Calculated properties

Formula & Space group & Theory & Gap slope with pressure [meV/GPa] & Computed gap slope with log volume [eV] & Hydrostatic bulk modulus [GPa] & expt. \\
\hline
rhombohedral C60 polymer (C) & R3̄m, No. 166 & r2SCAN+rVV10 & -42.2 & 1.63 & 38.6 & C (diamond, Fd-3m): pressure slope of the gap 5 meV/GPa (indirect gap), bulk modulus 442 GPa (ultrasonic measurement) \\